According to PBE0, rhombohedral ZrAg2TeO6 (R-3) has a calculated minimum direct band gap of 4.39 eV, a density ρ of 7.19 g cm⁻³ and an energy above the lowest-energy combination of other phases of 8 meV atom⁻¹.

According to r2SCAN, TlHfTe2 (P-3m1) has a density ρ of 8.62 g cm⁻³, an energy above the lowest-energy combination of other phases of 9 meV atom⁻¹, a cohesive energy E_c of 4.00 eV/atom and a density of states at the Fermi level of 0.41 per eV per atom.

According to r2SCAN, KYGeS4 (P21) has a shear modulus of 16 GPa and an elastic modulus of 39 GPa.

According to HSE06, Zn2GaO2N (Cmc21) has a calculated minimum direct band gap of 2.61 eV, a calculated band gap with SOC of 2.60 eV, a density ρ of 5.79 g cm⁻³ and an energy above the lowest-energy combination of other phases of 19 meV atom⁻¹.

At the Boltzmann equation in r²SCAN level, monoclinic Zn2Li3SbO6 (C2/m) shows a r2SCAN BTE mode-averaged phonon linewidth normalized by frequency at 300 K of 12.76 %.

At the r²SCAN+U level, tetragonal VTi2O4 (P4122) shows a magnetic moment per atom of 0.00 μB/atom.

At the PBEsol level, AlZr4N3 (P63/mmc) shows a V/N of 13.9 Å3/atom.

According to r2SCAN, the monoclinic MnLaSrSbO6(11-2) surface (Pc) (remark: may be polar) has a surface formation energy of 1.02 J/m².

According to HSE06+D3, ilmenite-type MgGeO3 (R-3) has a calculated minimum direct band gap of 6.38 eV, a density ρ of 5.09 g cm⁻³ and an energy above the lowest-energy combination of other phases of -3 meV atom⁻¹. Measurements on it find a density of 4.97 g/cm³ (ilmenite). Measurements on MgGeO3 (Pbca) find an optical gap of 5.68 eV (polycrystal, 295 K, diffuse reflectance).

According to r2SCAN, orthorhombic Zn5Ni2La (Immm) has a magnetic moment per atom of 0.00 μB/atom.

At the r2SCAN level, orthorhombic Ti3Sr2O8 (Pmmn) (temperature: 300) shows a largest principal value of the lattice thermal conductivity tensor at 300 K calculated with the r²SCAN functional of 6.12 W/(m K), a r2SCAN-BTE orientationally averaged lattice thermal conductivity at 300 K in the isotopically pure limit of 4.52 W/(m K), a τ_4ph⁻¹/τ_tot⁻¹ for heat-carrying modes (r2SCAN-BTE, T = 300 K) of 7.7 %, a phonon mean free path at 50% cumulative lattice thermal conductivity at 300 K (BTE, r2SCAN) of 6.2 nm, a phononic thermal conductivity κ_ph parallel to the crystallographic a axis at 300 K from the BTE at the r2SCAN level of 3.32 W/(m K) and a κ_lat,b (300 K, BTE, r2SCAN) of 6.12 W/(m K).

At the r²SCAN, with independent particles level, tetragonal Bi2Ba2CsO7 (I4/mmm) shows an imaginary refractive index k of the film at 365 nm of 0.51 and an index of refraction of the film at 365 nm of 2.08.

According to r²SCAN+U, monoclinic Ti6Sr2O13 (C2/m) has a formation energy of -3.33 eV/atom.

At the r²SCAN+rVV10 level, orthorhombic CaSbO2Cl (Cmcm) shows a magnetic moment per atom of 0.00 μB/atom.

At the r2SCAN level, zinc-blende BSb shows a shear modulus of 92 GPa and an elastic modulus of 213 GPa.

According to HSE06, orthorhombic Ta2SrO6 (Pbcn) has a lattice thermal conductivity along the a axis at 300 K from the Boltzmann transport equation with HSE06 of 2.65 W/(m K), a HSE06 phonon thermal conductivity in the b direction at 300 K from Boltzmann transport theory of 2.36 W/(m K), a HSE06 lattice thermal conductivity κ_lat in the c direction at 300 K from the phonon Boltzmann equation of 5.15 W/(m K), a phonon MFP at 50% of cumulative κ_L at 300 K from the HSE06 Boltzmann transport equation of 24.3 nm, an average isotopically pure lattice thermal conductivity at 300 K (BTE, HSE06) of 3.42 W/(m K) and a four-phonon scattering fraction for heat-carrying phonons at 300 K (BTE, HSE06) of 6.0 %.

At the r2SCAN level, rhombohedral CrScO3 (R3c) shows a largest local moment of 2.34 Bohr magnetons, a magnetization of 0.00 T and an energy change from FM to the most stable non-FM ordering of -11 meV per magnetic atom. Experimentally, CrScO3 (Pnma) has an ordered moment of 2.7 μB (for Cr, at 1.5 K, by neutron diffraction, on a powder).

At the r²SCAN+rVV10 level, the monoclinic Ag2Tl2GeTe4(20-1) surface (P2/c) (remark: perhaps lowered by a distortion) shows a surface formation energy of 0.21 J/m².

According to r²SCAN+U, the trigonal NiNaIO6(10-11) surface (P312) (spin-unpolarized) (remark: may be polar) has a surface formation energy of 0.71 J/m².

According to HSE06, orthorhombic BiCaLi (Pnma) has a calculated bandgap of 1.08 eV.

According to Boltzmann equation in r²SCAN+U, with V's mass set to 146, orthorhombic VGa2O4 (Imma) (temperature: 300, mass of: V, mass: 146.0) has a mean relative phonon linewidth at 300 K (BTE, r2SCAN+U, one element's mass changed) of 1.13 %, a coherence fraction κ_C/κ_L at 300 K (r2SCAN+U, BTE, one element's mass changed) of 1.12 %, a four-phonon scattering fraction for heat-carrying phonons at 300 K (BTE, r2SCAN+U, one element's mass changed) of 2.7 % and a phonon mean free path at 50% cumulative lattice thermal conductivity at 300 K (BTE, r2SCAN+U, one element's mass changed) of 173.6 nm.

At the Boltzmann equation in r²SCAN+rVV10 level, rhombohedral Sn2Te5 (R-3m) (temperature: 300) shows a r2SCAN BTE mode-averaged phonon linewidth normalized by frequency at 300 K of 4.98 % and an off-diagonal share of the lattice thermal conductivity at 300 K from r2SCAN Boltzmann transport of 17.55 %.

According to r²SCANh, of the electrons alone, at long wavelengths, monoclinic TaBiCaO5 (P21) has an optical index n of 2.121 and a linear birefringence of 0.113.

At the r2SCAN level, L21 AlMnCu2 shows a largest local moment of 3.73 Bohr magnetons, a magnetization of 0.86 T, an abs(P(E_F)) of 9 % and an energy change from FM to the most stable non-FM ordering of 96 meV per magnetic atom. Measurements on AlMnCu2 (Fm-3m) find an ordered moment of 3.7 μB (for Mn, 77 K, neutron diffraction) and a saturation magnetisation of 0.912 T (low temperature, T to 0 K).

According to r2SCAN, the tetragonal V2B(001) surface (I4/m) has a surface formation energy of 3.48 J/m².

At the r2SCAN level, triclinic Nb2As4O11 (P-1) shows a density ρ of 4.37 g cm⁻³, an energy above the lowest-energy combination of other phases of 35 meV atom⁻¹ and a cohesive energy E_c of 5.17 eV/atom.

According to r2SCAN, NpIr2 (Fd-3m) has a density ρ of 19.04 g cm⁻³, an energy above the lowest-energy combination of other phases of -102 meV atom⁻¹, a cohesive energy E_c of 6.92 eV/atom and a density of states at the Fermi level of 1.17 per eV per atom.

According to HSE06+D3, tetragonal AgBaSeF (P4/nmm) has a V/N of 21.3 Å3/atom.

At the r²SCAN+U level, monoclinic TiMnLiO4 (C2/c) shows a calculated Kane energy parameter of the lowest vertical band-to-band transition of 0.00 eV, a calculated absorption onset relative to the band gap of 0.23 eV, a Δn at 589 nm of 0.816 and an index of refraction at 589 nm of 2.30.

At the HSE06 level, rhombohedral Cd5SeS4 (R3m) shows a formation energy of -0.77 eV/atom.

According to HSE06, CuHg2AlSe4 (I-4) has a lattice thermal conductivity along the a axis at 300 K from the Boltzmann transport equation with HSE06 of 1.05 W/(m K), a HSE06 phonon thermal conductivity in the b direction at 300 K from Boltzmann transport theory of 1.05 W/(m K), a HSE06 lattice thermal conductivity κ_lat in the c direction at 300 K from the phonon Boltzmann equation of 1.09 W/(m K), a phonon MFP at 50% of cumulative κ_L at 300 K from the HSE06 Boltzmann transport equation of 83.9 nm, an average isotopically pure lattice thermal conductivity at 300 K (BTE, HSE06) of 1.07 W/(m K) and a Γ_4ph/Γ_total of heat-carrying phonons (HSE06, 300 K) of 31 %.

According to r2SCAN, orthorhombic Sc4LaTe6 (Cmcm) has a formation energy of -1.47 eV/atom.